Calculated properties

Crystal, Space group, Case, Functional, Remark, Result, experiment
tetragonal gallium antimonide (GaSb), "I-4m2, tetragonal", "(1 0 0) face, film 16.6 angstroms in thickness", RPBE+D3, -, computed band gap 0.00 eV, "bulk GaSb (ZnS type, F-43m): band gap = 0.7 eV (298 K)"
CoAl6, C2/m, "(001) surface, 19.0 Å film", PBE, -, work function 4.01 eV, -
(0 1 0) monoclinic GeSi2N4 surface, "P21/m, monoclinic", film 4.4 angstroms in thickness, PBEsol+D3, doubtful: it includes the strain energy of another functional's geometry, surface energy 2.97 J/m², -
(1 0 0) tetragonal LiMnAs surface, "P4/nmm, tetragonal", film 7.6 angstroms in thickness, PBE, not the ground state; doubtful: it includes the strain energy of another functional's geometry, surface energy 0.68 J/m², -
Cd3ZnSeS3, Pmm2, -, HSE06@PBE, -, computed band gap 1.91 eV, -
trigonal InBPAs, "P3m1, trigonal", "Sn_As center, on 1 of 9 sublattice sites", PBEsol, -, density of states within about 0.4 eV of the Fermi level 0.110 states/eV per atom, -
triclinic Hf2CN, "P-1, triclinic", -, PBEsol, -, density of states within about 0.4 eV of the Fermi level 0.224 states/eV per atom, -
HfSiC2, R3m, "neutral Si interstitial, 28-atom cell, from the pure elements", r2SCAN, doubtful: it includes the strain energy of another functional's geometry, formation energy 1.89 eV, -
orthorhombic dimolybdenum carbide, -, -, PBE, doubtful: it includes the strain energy of another functional's geometry, formation energy -0.19 eV per atom, "formation enthalpy = -52.3 kJ/mol (orthorhombic, 298 K)"
trigonal ordered SnS0.5Se1.5, "P-3m1, trigonal", "sheet, number of layers: 2", HSE06, -, electron affinity 5.19 eV, -
rhombohedral GaAlO3, "R32, rhombohedral", -, PBE, -, formation energy -2.37 eV per atom, -
α-GeTe, R3m, -, MACE-MPA-0 (machine-learned potential), -, volume 28.6 Å³ per atom, GeTe (Fm-3m): volume = 26.81 Å³/atom (diffraction)